DFT results

Formula, Symmetry, System, experiment, Functional, Remark, Result
cubic As3Ga4Sb, "P-43m, No. 215", -, -, PBE, doubtful, "theoretical Vickers hardness (Hv, empirical model) 4.299 GPa; vL (polycrystal) 4.278 km/s; isotropic aggregate VS 2.369 km/s; θD^el 266.6 K"
monoclinic CdMnSeTe, "Cm, No. 8", -, -, r2SCAN, -, formation energy from the elements -0.69 eV per atom
tetragonal N3V2Zr, "I4/mmm, No. 139", -, -, PBE, -, V/N 10.1 Å^3/atom
demicheleite-(Cl) (bismuth sulfochloride), -, "+3% equibiaxial strain in (001), other strain components zero", unstrained BiSCl (Pnma): band gap = 1.89 eV (experimental value quoted from Springer Materials), PBE0@PBE, -, theoretical bandgap energy 3.13 eV
monoclinic C2Ge2Si3Sn, "Cm, No. 8", (001) plane strained biaxially by +1%, -, LDA, -, theoretical bandgap energy 0.00 eV
orthorhombic GePb5Sn2, "Pmm2, No. 25", (001) plane strained biaxially by +2%, -, PBE, -, N(E) within ~0.2 eV of EF 0.235 states/eV per atom; strain energy Es 3.467 meV per atom; mean in-plane stress σ∥ (positive = tensile) 0.672 GPa
tetragonal AsNaZn, "P4/nmm, No. 129", "+2.25% equibiaxial strain in (001), other strain components zero", -, HSE06@PBE, -, "theoretical direct gap Eg,dir 1.118 eV"
Ga6PN5, P31m, -, -, r2SCAN, -, V/N 12.6 Å^3/atom
rhombohedral Co4GaGe3, "R3, No. 146", -, -, PBEsol, -, a-axis lattice constant 6.425 angstrom; c-axis lattice parameter 7.980 angstrom; density 9.138 g cm⁻³; average nearest-neighbor distance 2.350 angstrom
rhombohedral AlGaS3, "R32, No. 155", -, -, LDA, without LO-TO splitting, highest optical phonon frequency at Γ 413 cm^-1
orthorhombic AlCuNi, "Pmmm, No. 47", -, -, PBEsol, -, bulk modulus B0 129 GPa
monoclinic HfN2OSi, "Cc, No. 9", -, -, PBEsol, -, CBM effective mass 0.57 m_0
Ba2HfO4, I4/mmm, -, -, PET-MAD-S 1.6 (machine-learned potential), -, C44 51.01 GPa
InAlP2, P-4m2, -, -, MS2, -, hole effective mass (harmonic mean over directions) 0.305 m_0
rocksalt lead selenide, -, -, "zone-centre TO phonon = 44 cm⁻¹ (NaCl type, 77 K)", PBE, without LO-TO splitting, highest optical phonon frequency at Γ 33 cm^-1
MoO6Re, -, two-dimensional crystal, -, PBE, doubtful, WF 6.02 eV
tetragonal Fe3Mn3Sn2, "P4mm, No. 99", -, -, LDA (VWN), -, N(E) within ~0.2 eV of EF 0.769 states/eV per atom; near-EF spin polarization 20.93 %; maximum local spin moment 2.163 μ_B
trigonal Ge5Sn3, "P3m1, No. 156", (0001) plane strained biaxially by -0.5%, -, PBEsol, -, a-axis lattice constant 4.219 angstrom; c-axis lattice parameter 13.95 angstrom; density 5.555 g cm⁻³; average nearest-neighbor distance 2.540 angstrom; shortest Ge nearest-neighbour distance 2.457 angstrom; maximum first-shell bond length around germanium 2.629 angstrom
orthorhombic AgCuSn8, "C222, No. 21", -, -, MACE-MPA-0 (machine-learned potential), -, formation energy from the elements 0.03 eV per atom
orthorhombic BiO4Se2Y3, "Amm2, No. 38", (010) plane strained biaxially by +1%, -, r2SCAN+rVV10, -, V/N 17.9 Å^3/atom
Ta6BSi2, P-62m, -, -, PET-OMat-S (machine-learned potential), -, V/N 15.5 Å^3/atom
Rh2Co4Ni, Imm2, -, -, PBE, -, N(E) within ~0.2 eV of EF 1.325 states/eV per atom; near-EF spin polarization -32.68 %; maximum local spin moment 1.832 μ_B
orthorhombic GeO6Si2, "C222, No. 21", (100) plane strained biaxially by -1%, -, HSE06@PBE, -, "theoretical direct gap Eg,dir 6.485 eV"
trigonal Br2Ge3I4, "P-3m1, No. 164", -, -, optB88-vdW, -, V/N 35.2 Å^3/atom
RbF, P63/mmc, -, RbF (Fm-3m): volume = 22.43 Å³/atom (diffraction), RPBE, -, V/N 30.5 Å^3/atom
Hf2VPtSi4, Pm, "+2% uniaxial strain along [100], other dimensions held", -, r2SCAN, -, N(E) within ~0.2 eV of EF 0.497 states/eV per atom; strain energy Es 5.256 meV per atom; axial stress under uniaxial loading (tensile positive) 5.180 GPa
L10 GaMn, "P4/mmm, No. 123", (001) plane strained biaxially by +0.5%, -, PBEsol, -, V/N 13.0 Å^3/atom
alpha′-Ag3In, -, -, volume = 17.79 Å³/atom (diffraction), r2SCAN, -, V/N 18.4 Å^3/atom
Co4SiGe3, R3, -, -, PBEsol, without LO-TO splitting, highest optical phonon frequency at Γ 397 cm^-1
cubic AgMo3, "Pm-3m, No. 221", -, -, EAM (force field), without LO-TO splitting, highest optical phonon frequency at Γ 204 cm^-1
orthorhombic Ag5InSn2, "Pmm2, No. 25", (010) plane strained biaxially by +1.6%, -, PBE, -, V/N 20.9 Å^3/atom
monoclinic Ga4O8Sn, "C2/m, No. 12", -, -, PBEsol, -, formation energy from the elements -1.92 eV per atom